Calculated properties

With LDA, we obtain for a sheet of MoSTe in R3m (1 layer) a calculated smallest valence-to-conduction band gap at the same k-point of 1.578 eV.

Calculations on the (111) surface of vacancy-ordered double perovskite Cs2SnCl6 in Fm-3m (11.9 Å film) with HSE06@PBE yield a calculated smallest valence-to-conduction band gap at the same k-point of 4.204 eV. In experiments on bulk Cs2SnCl6 (vacancy-ordered double perovskite, Fm-3m), the band gap is 3.9 eV.

With HSE06@PBE, we obtain for the (010) surface of Nb2O5 in Pmmn (6.4 Å film) a calculated smallest valence-to-conduction band gap at the same k-point of 4.753 eV. When bulk Nb2O5 (orthorhombic, Pbam) is measured, the band gap is 3.5 eV.

With PBE+D3, we obtain for the (100) surface of GaAl4As5 in I-4 (4.5 Å film) (remark: doubtful: the gap is so narrow that the bands may be crossed or inverted) a calculated smallest valence-to-conduction band gap at the same k-point of 0.340 eV.

With r²SCAN, we obtain for a (112̄0) slab of Pb₃SSeTe in No. 156 (8.6 Å thick) a calculated smallest valence-to-conduction band gap at the same k-point of 1.339 eV.

Calculations on a sheet of Ga2TeSe in P63mc (3 layers) with LDA yield a calculated smallest valence-to-conduction band gap at the same k-point of 0.671 eV. As measured, GaTe0.5Se0.5 (alloy, monoclinic, C2/m) has a band gap of 1.8 eV (nanostructure, photoluminescence).

Calculations on an ultrathin sheet of W₂Se₃S in No. 8 (thickness 1 layer) with optB88-vdW yield a calculated smallest valence-to-conduction band gap at the same k-point of 1.669 eV.

Calculations on the (0001) surface of α-quartz SiO2 in P3121 (9.1 Å film) with HSE06@PBE yield a calculated smallest valence-to-conduction band gap at the same k-point of 5.681 eV. In the lab, bulk SiO2 (P42/mnm) shows an optical gap of 8.75 eV (single crystal, 290 K, optical absorption threshold).

With HSE06@PBE, we obtain for an ultrathin sheet of HfSSe in No. 10 (2-layer) a calculated smallest valence-to-conduction band gap at the same k-point of 1.443 eV.

Calculations on an ultrathin sheet of SnO₂ in No. 164 (2-layer) with HSE06@PBE yield a calculated smallest valence-to-conduction band gap at the same k-point of 4.049 eV. When bulk SnO2 (rutile, P42/mnm) is measured, the band gap is 3.59 eV (direct forbidden).

Calculations on a (001) slab of PdPtSe₂S₂ in No. 14 (11.2 Å thick) with HSE06@PBE yield a calculated smallest valence-to-conduction band gap at the same k-point of 0.464 eV.

Calculations on a (100) slab of Zn₂SeS in No. 31 (5.8 Å thick) with PBE+U yield a calculated smallest valence-to-conduction band gap at the same k-point of 2.758 eV.

With LDA, we obtain for an ultrathin sheet of SnCdCl₄ in No. 12 (thickness 1 layer) a calculated smallest valence-to-conduction band gap at the same k-point of 3.308 eV.

With HSE, we obtain for a (110) slab of AlScN₂ in No. 123 (10.7 Å thick) a calculated smallest valence-to-conduction band gap at the same k-point of 2.490 eV.

Calculations on MgZr2O5 in Cmcm with HSE06@PBE yield a calculated smallest valence-to-conduction band gap at the same k-point of 6.558 eV.

Calculations on wurtzite MgO in No. 186 with HSE06@PBE yield a calculated smallest valence-to-conduction band gap at the same k-point of 5.147 eV. When MgO (rocksalt, Fm-3m) is measured, the band gap is 7.5 eV (approximate value).